Simulation summary

- Pb2Ga2O5 (space group Immm): SevenNet-l3i5 (machine-learned potential) (remark: without LO-TO splitting) top optical phonon 894 cm-1
- SnO2 (space group C2/m, No. 12): DFT-r2SCAN shear modulus (Hill average) 57.17 GPa, Young's modulus (Hill average) 150.9 GPa, Poisson's ratio (Hill average) 0.320, longitudinal speed of sound in a polycrystal 5.747 km/s, transverse speed of sound in a polycrystal 2.958 km/s; vs measured: SnO2 (P42/mnm): shear modulus = 101.7 GPa, Young's modulus = 262 GPa (single crystal, Voigt-Reuss-Hill average of ultrasonic elastic constants), Poisson's ratio = 0.291 (polycrystal, 293 K), longitudinal speed of sound = 7.05 km/s; SnO2 (rutile, P42/mnm): transverse speed of sound = 3.84 km/s
- Cr2Nb2C3 (space group C2/m, No. 12): rMS-RPBEl (remark: doubtful: it includes the strain energy of another functional's geometry) energy of formation -0.33 eV/atom
- W3MoS8 (space group Imm2): rev-vdW-DF2 volume 18.0 Å³/atom
- MoFe2Pt3 (space group P4/mmm, No. 123), (001) biaxial strain, ε = -1.6%: BLYP calculated band gap 0.00 eV
- Al2Ti2O7 (space group C2/c, No. 15), 12 GPa: DFT-PBEsol mean electron mass 1.82 m_e
- CrZr2NbN4 (space group I-4m2, No. 119): DFT-PBEsol energy of formation -1.39 eV/atom
- KHSeO3 (space group P-1, No. 2): DFT (LDA) (remark: doubtful) hole mass (harmonic mean over directions) 2.376 m_e
- Cd3SnS3Te (space group Amm2, No. 38): DFT-r2SCAN energy of formation -0.51 eV/atom
- δ-Ni2Si, (100) biaxial strain, ε = -2.25%: r2SCAN+rVV10 density of states within about 0.4 eV of the Fermi level 0.354 states/eV per atom, energy relative to the unstrained cell 11.38 meV/atom, mean in-plane stress, positive in tension -7.573 GPa
- UWN4 (space group P4/mmm, No. 123), (001) biaxial strain, ε = +1%: SevenNet-l3i5 (machine-learned potential) (remark: without LO-TO splitting) top optical phonon 646 cm-1
- Sr2NiWO6 (space group I4/m, No. 87), -1% [001] uniaxial strain: DFT-PBEsol (remark: doubtful) mean electron mass 0.71 m_e
- MnCuS2 (space group R-3m): PET-OMat-S (machine-learned potential) energy of formation -0.40 eV/atom
- Co2PbF10 (space group C2, No. 5): DFT-r2SCAN net moment 0.00 μB/atom
- HfPdRuGa (space group F-43m, No. 216), fixed HfPdNiGa cell: optB88-vdW calculated band gap 0.00 eV
- Cu2ScInO4 (space group R-3m, No. 166): DFT-PBEsol mean electron mass 0.61 m_e
- CaFeOS (space group Cmc2_1, No. 36): DFT-r2SCAN volume 17.6 Å³/atom; vs measured: CaFeOS (P63mc): volume = 17.29 Å³/atom (293 K, diffraction)
- ordered W0.5Mo0.5S0.5Se1.5 (space group Pm, No. 6), +0.8% [010] uniaxial strain: r2SCAN+D3(BJ) (remark: doubtful) mean electron mass 0.68 m_e
- La4Rh2Cu3Au (space group Cm, No. 8), (001) biaxial strain, ε = -1%: DFT-PBEsol volume 21.6 Å³/atom
- Rb2TiBrCl5 (space group I4mm, No. 107), +0.75% [110] uniaxial strain: AM05 calculated smallest direct gap 1.885 eV
- Fe6Pt3PdNi2 (space group P4/mmm, No. 123): HSE12s calculated band gap 0.00 eV
- Sr2Mn2OSe2F2 (space group I4/mmm, No. 139), ferromagnetic order: DFT-HSE06 largest spin moment on one atom 4.470 μB
- RuFeCoGa (space group F-43m, No. 216): HSE03 density of states within about 0.4 eV of the Fermi level 0.520 states/eV per atom, spin polarisation near the Fermi level -38.06 %, largest spin moment on one atom 3.273 μB
- ordered Mg0.125Cd0.5Zn0.375Te (space group P3m1, No. 156): CAM-B3LYP calculated band gap 4.09 eV
- SnTe2 (space group Pa-3), +3% biaxial strain in the (111) plane, other dimensions held: PET-OMat-S (machine-learned potential) energy relative to the unstrained cell 13.03 meV/atom, mean in-plane stress, positive in tension 1.768 GPa
- Mg3Pt3Ga2 (space group Immm, No. 71): DFT-PBEsol energy of formation -0.66 eV/atom
- Sc2RuAu (space group P4/mmm, No. 123): DFT-r2SCAN (remark: doubtful) energy relative to the Fm-3m order -72.17 meV/atom
- Ba2SrHf3O9 (space group P4/mmm, No. 123), 6 GPa: DFT-PBEsol calculated band gap 3.72 eV
- HfSiC2 (space group R3m, No. 160): DFT-r2SCAN volume 13.1 Å³/atom
- La4PbAsTe2 (space group P2/m): mBEEF density of states within about 0.2 eV of the Fermi level 0.367 states/eV per atom
- Zr4SnC2Sb (space group P-6m2, No. 187), 6 GPa: PET-OMat-S (machine-learned potential) volume 17.4 Å³/atom
- Sc3S (space group Cmcm, No. 63), +1.5% [010] uniaxial strain: r2SCAN-L calculated band gap 0.00 eV